{"formula": "3R-S2W", "sg": "R3m", "case": "antimony-on-sulfur substitution (site 1 of 2), 4.17% Sb-doped", "xc": "GFN1-xTB (tight binding)", "calculated largest gap near E_F [eV]": 1.437, "calculated energy gap between occupied and unoccupied states [eV]": 0.000, "experiment": "undoped S2W (3R, R3m): optical gap = 2.07 eV"}
{"formula": "orthorhombic MgO10Sn4Zn", "sg": "Amm2", "case": "indium-on-tin substitution (site 1 of 2), 1 out of 12", "xc": "r²SCAN", "calculated largest gap near E_F [eV]": 1.629, "calculated energy gap between occupied and unoccupied states [eV]": 0.000}
{"formula": "rhombohedral Al2CS", "sg": "R3m", "case": "ε_biaxial = -2%, strain plane (0001) in the ordered-cell basis", "xc": "r²SCAN", "calculated largest gap near E_F [eV]": 1.123, "calculated energy gap between occupied and unoccupied states [eV]": 1.123}
{"formula": "Mo2SeS3", "case": "sheet", "xc": "rSCAN", "calculated largest gap near E_F [eV]": 1.836, "calculated energy gap between occupied and unoccupied states [eV]": 1.836}
{"formula": "rhombohedral Cd5S3Se2", "sg": "R3m", "case": "indium-on-cadmium substitution (site 1 of 5), 20% In-doped", "xc": "revPBE+D3(BJ)", "calculated largest gap near E_F [eV]": 0.246, "calculated energy gap between occupied and unoccupied states [eV]": 0.000}
{"formula": "Be2Zn3Se2Te3", "sg": "Cm", "xc": "PBE", "calculated largest gap near E_F [eV]": 0.819, "calculated energy gap between occupied and unoccupied states [eV]": 0.819}
{"formula": "trigonal Be3CdS3Se", "sg": "P3m1", "xc": "PBEsol", "calculated largest gap near E_F [eV]": 2.083, "calculated energy gap between occupied and unoccupied states [eV]": 2.083}
{"formula": "cubic SrTiO3", "sg": "Pm-3m", "case": "Ba substituting for Sr, 1 in 8", "xc": "PBEsol", "calculated largest gap near E_F [eV]": 1.799, "calculated energy gap between occupied and unoccupied states [eV]": 1.799, "experiment": "undoped SrTiO3 (Pm-3m): band gap = 3.2 eV (powder, photoelectrochemical photocurrent spectrum)"}
{"formula": "rhombohedral CdMgSSe", "sg": "R3m", "xc": "LDA", "calculated largest gap near E_F [eV]": 1.158, "calculated energy gap between occupied and unoccupied states [eV]": 1.158}
{"formula": "YGaAl6N8", "sg": "Pm", "xc": "PBE0@PBE", "calculated largest gap near E_F [eV]": 4.765, "calculated energy gap between occupied and unoccupied states [eV]": 4.765}
{"formula": "AlSc2N3", "sg": "Immm", "xc": "PBE", "calculated largest gap near E_F [eV]": 0.502, "calculated energy gap between occupied and unoccupied states [eV]": 0.502}
{"formula": "orthorhombic Li2Se", "sg": "Immm", "case": "zinc-on-lithium substitution, biaxial ε_∥ = +0.5% on (110), 12.5% Zn", "xc": "WC", "remark": "doubtful: the moment doesn't fit the electron count, so bands are partly filled on this k-mesh", "calculated largest gap near E_F [eV]": 1.718, "calculated energy gap between occupied and unoccupied states [eV]": 0.000}